Li₂SnN₂ (No. 164), (112̄0) facet, thickness t = 9.8 Å by PBEsol -> theoretical band gap 0.80 eV
C-type Sc₂O₃, neutral point defect Scᵢ, 40-atom simulation cell by PBEsol -> largest spin moment on one atom 0.143 μB
Ta₂GeTe (No. 44) by PBEsol -> energy of formation -0.16 eV per atom
Sb₂Te₃ (No. 71), (100) facet, thickness t = 6.5 Å by r2SCAN -> theoretical band gap 0.00 eV [measured: bulk Sb2Te3 (phase not stated): band gap 0.3 eV (thermal gap, slowly crystallized samples; zero gap also reported)]
RhPd (No. 166), (101̄1) facet, thickness t = 9.3 Å by PBEsol -> density of states within about 0.2 eV of the Fermi level 1.768 states/eV per atom
Li₂Ga₂Te₃Se (No. 42) by PBEsol -> energy of formation -0.63 eV per atom
GaTeCl (No. 58), two-dimensional structure, 2 layers thick by PBE0@PBE -> theoretical band gap 3.67 eV
NaCuAs (No. 194), neutral point defect V_As, supercell size: 24 atoms, reference: pure elements by r2SCAN (remark: doubtful: the cell, or its vacuum, may be too small for this result) -> defect formation energy 1.71 eV
AuIn2 (Fm-3m) by LDA (remark: doubtful: it includes the strain energy of another functional's geometry) -> energy of formation -0.22 eV per atom [measured: formation enthalpy -18 kcal/mol, or -0.26 eV/atom (298.15 K)]
GaP (No. 166), (0001) facet, thickness t = 6.3 Å by r2SCAN+D3(BJ) (remark: doubtful: it includes the strain energy of another functional's geometry) -> surface energy 1.18 J/m² [measured: GaP (zinc-blende, F-43m): surface energy 1.9 J/m² ((110) face)]
Pb8Se3STe4 (I4/mmm) by PBEsol -> shear modulus (Hill average) 27.72 GPa, Young's modulus (Hill average) 69.94 GPa, highest zone-centre vibration of the computed cell 141.9 cm⁻¹, Poisson's ratio (Hill average) 0.261, longitudinal speed of sound in a polycrystal 3.229 km/s, transverse speed of sound in a polycrystal 1.835 km/s
ZrTi₂N₃ (No. 164), (101̄0) facet, thickness t = 10.6 Å by r2SCAN+rVV10 -> density of states within about 0.2 eV of the Fermi level 0.451 states/eV per atom
Cd6S5Te (P3m1), neutral Li interstitial, 36-atom cell by PBEsol -> largest shift of a host atom 0.188 Å
Sr3VRuO7 (I4mm), neutral H interstitial, 24-atom cell by vdW-DF-C09 -> density of states within about 0.4 eV of the Fermi level 0.364 states/eV per atom, spin polarisation near the Fermi level 2.88 %, net spin moment of the cell 1.292 μB, largest spin moment on one atom 0.432 μB
K2PdCl4 (P4/mmm) by rSCAN -> mean electron mass 1.00 electron masses
MgZnSe₂ (No. 186) by AM05 -> elastic Debye temperature 246.1 K
TiS₂ (No. 164), neutral point defect V_S, 27-atom simulation cell by PBE+D3(BJ) -> mean outward shift of the defect site's first shell of neighbours 0.291 Å, largest shift of a host atom 0.291 Å
LiAuF₆ (No. 148), (101̄0) facet, thickness t = 4.3 Å by HSE06@PBE -> electron affinity 6.95 eV
PdTaNbS₆ (No. 8), neutral point defect Taᵢ, 27-atom simulation cell by PBE -> density of states within about 0.4 eV of the Fermi level 0.299 states/eV per atom
LiPd (P-6m2) by PBEsol -> lattice constant a 2.741 Å, lattice constant c 4.143 Å, density 6.982 g/cm³, mean distance to the nearest neighbour 2.607 Å, shortest distance between two atoms 2.607 Å [measured: a = 2.767, c = 4.149 Å (diffraction)]
BiSeI (No. 62), neutral point defect V_I, 24-atom simulation cell by rev-vdW-DF2 -> theoretical widest gap near the Fermi level 0.990 eV, theoretical gap between filled and empty levels 0.000 eV [measured: undoped BiSeI (Pnma): optical gap 1.3 eV (light polarised E parallel to c)]
zinc-blende AlP (F-43m), (110) surface, 11.6 Å film by revPBE+D3(BJ) -> ionization potential 5.77 eV
B₄N₃P (No. 166) by HSE06@PBE -> theoretical smallest direct gap 3.946 eV
PdSe2 (Pa-3), (100) surface, 12.4 Å film by PBEsol -> mean distance to the nearest neighbour 2.461 Å, distance between the film's outermost nuclei 10.84 Å, shortest distance between two atoms 2.404 Å